Cu2HgSnSeTe3 (Ama2) by DFT (r2SCAN) → atomic volume 28.9 Å3/atom
ordered Hf0.25Zr0.25Ti0.5PdCuGa (I-42m) by DFT (PBEsol) → atomic volume 14.6 Å3/atom
NaBe4As3 (P4/mmm) by PET-OMAD-S (machine-learned potential) → atomic volume 16.1 Å3/atom
Zn2SO4 (P2/c) by MACE-MPA-0+D3(BJ) (machine-learned potential) → atomic volume 14.4 Å3/atom
TaNb2Si6 (C222) by DFT (PBEsol) → atomic volume 14.4 Å3/atom
VAu2 (Cmcm), uniaxially strained by -1.5% along [100] by DFT (PBEsol) → atomic volume 16.0 Å3/atom [expt.: unstrained VAu2 (Cmcm): volume = 15.93 Å³/atom (diffraction)]
ordered Sn0.6Si0.1Ge0.3 (Imm2) by HSE12 → atomic volume 29.4 Å3/atom
rhombohedral BiAlO3, uniaxially strained by -2.4% along [11-20] by PET-MAD-S 1.6 (machine-learned potential) → atomic volume 11.0 Å3/atom